When B2NP (P-4m2) is calculated with HSE03, the computed lowest direct bandgap is 1.120 eV.

We ran HSE06@PBE on zinc-blende AlP (ε_[110] = +2.4%, uniaxial) and found that its computed lowest direct bandgap is 3.754 eV. When unstrained AlP (F-43m) is measured, the smallest direct gap is 3.62 eV (experimental value from Madelung's handbook).

When O4SiSn (F-43m) is calculated with PBEsol, the computed lowest direct bandgap is 2.963 eV.

When ScInN2 (R-3m) (+1.6% biaxial strain in the (0001) plane, other dimensions held) is calculated with LDA, the computed lowest direct bandgap is 2.256 eV.

When a sheet of MoSTe is calculated with r2SCAN, the computed lowest direct bandgap is 0.406 eV.

When cubic HfO2 (Fm-3m) is calculated with PBE0@PBE, the computed lowest direct bandgap is 6.328 eV. In the lab, HfO2 (phase not stated) shows a smallest direct gap of 5.9 eV.

When NbO4Sb (Cmmm) (pressure: 8 GPa) is calculated with r2SCAN (remark: doubtful: the gap is so narrow that the bands may be crossed or inverted), the computed lowest direct bandgap is 0.264 eV. When NbO4Sb (Pna21) at ambient pressure is measured, the band gap is 3.12 eV (powder).

We ran PBE on Ge2SeTe (R-3m) and found that its computed lowest direct bandgap is 0.281 eV.

We ran HSE06@PBE on Ge4SSe3 (Pm) (+3.6% equibiaxial strain in (001), other strain components zero) and found that its computed lowest direct bandgap is 1.558 eV.

When B2S2Te (I41md) (-3.6% uniaxial strain along [110]) is calculated with BLYP+SOC, the computed lowest direct bandgap is 1.634 eV.

We ran LDA on Ga2LaO6Y (P4/mmm) and found that its computed lowest direct bandgap is 3.055 eV.

When AlLa2O6Sc (R3) is calculated with PBEsol, the computed lowest direct bandgap is 4.157 eV.

When rutile O2Sn (-0.8% isotropic strain within the (001) plane) is calculated with HSE06@PBE, the computed lowest direct bandgap is 2.943 eV. Experiment gives unstrained O2Sn (rutile, P42/mnm) a band gap of 3.54 eV (298 K, direct).

We ran HSE06@PBE on PtS4Sn (P2/m) (+2% isotropic strain within the (100) plane) and found that its computed lowest direct bandgap is 1.383 eV.

When rhombohedral BaTiO3 (R3m) (at 4 GPa) is calculated with HSEsol, the computed lowest direct bandgap is 4.088 eV. Measurements on BaTiO3 (tetragonal, P4mm) at ambient pressure find a smallest direct gap of 3.13 eV (single crystal, 298 K, from k^2 extrapolation, optical absorption edge).

When antifluorite Rb2S (Fm-3m) is calculated with HSE06@PBE, the computed lowest direct bandgap is 3.203 eV.